Na₃Ag₂AuCl₆ (C2/m) by DFT-HSE06 (remark: without LO-TO splitting) => top zone-centre optical mode 338 cm⁻¹
Ti₂Ir (I4/mmm) by DFT-r2SCAN (remark: without LO-TO splitting) => top zone-centre optical mode 365 cm⁻¹
GaO (Imm2) by SG4 (remark: without LO-TO splitting) => top zone-centre optical mode 615 cm⁻¹
Sr2MgBN3 (P4/mmm) by PET-OMAD-S (machine-learned potential) (remark: without LO-TO splitting) => top zone-centre optical mode 1725 cm⁻¹
AlInN₂ (P4̄m2), [100] axis strained uniaxially by +1% by DFT-PBEsol (remark: without LO-TO splitting) => top zone-centre optical mode 621 cm⁻¹
Hf4CuGeN2 (P-6m2) by MACE-MPA-0 (machine-learned potential) (remark: without LO-TO splitting) => top zone-centre optical mode 336 cm⁻¹
Al₄PAs₃ (R3m), (0001)-plane biaxial strain: -1% by DFT-PBEsol (remark: without LO-TO splitting) => top zone-centre optical mode 436 cm⁻¹
CS₂ (Cmce), at 1.5 gigapascals by DFT (LDA) (remark: without LO-TO splitting) => top zone-centre optical mode 1548 cm⁻¹ [measured: CS2 (Cmce) at ambient pressure: highest zone-centre phonon = 1530 cm⁻¹ (ATR infrared)]
YHBrI (P6₃mc), [0001] axis strained uniaxially by +1% by HSE06+D3 (remark: without LO-TO splitting) => top zone-centre optical mode 1023 cm⁻¹
TiGeO₄ (I4̄m2), (110)-plane biaxial strain: -1.2% by DFT-r2SCAN (remark: without LO-TO splitting) => top zone-centre optical mode 771 cm⁻¹
Zn₂Cd₂Se₃Te (Pm) by DFT-PBEsol (remark: without LO-TO splitting) => top zone-centre optical mode 203 cm⁻¹
CdSiGeO₅ (C2/c) by MACE-MPA-0 (machine-learned potential) (remark: without LO-TO splitting) => top zone-centre optical mode 863 cm⁻¹